Measurements on MgZn2O3 (alloy, P63mc) find a band gap of 3.99 eV (film, optical transmission). We ran OFR2 on the (11-20) facet of MgZn2O3 [P-3m1] (4.5 Å thick film) and found that its calculated energy band gap is 0.00 eV.
When Hg2Mg3STe2Se2 [Pm] is calculated with SCAN (remark: doubtful: it includes the strain energy of another functional's geometry), the excess enthalpy over a mechanical mixture of R3m Hg2Mg3SSe4 and R3m Hg2Mg3STe4 is 10.58 meV per atom.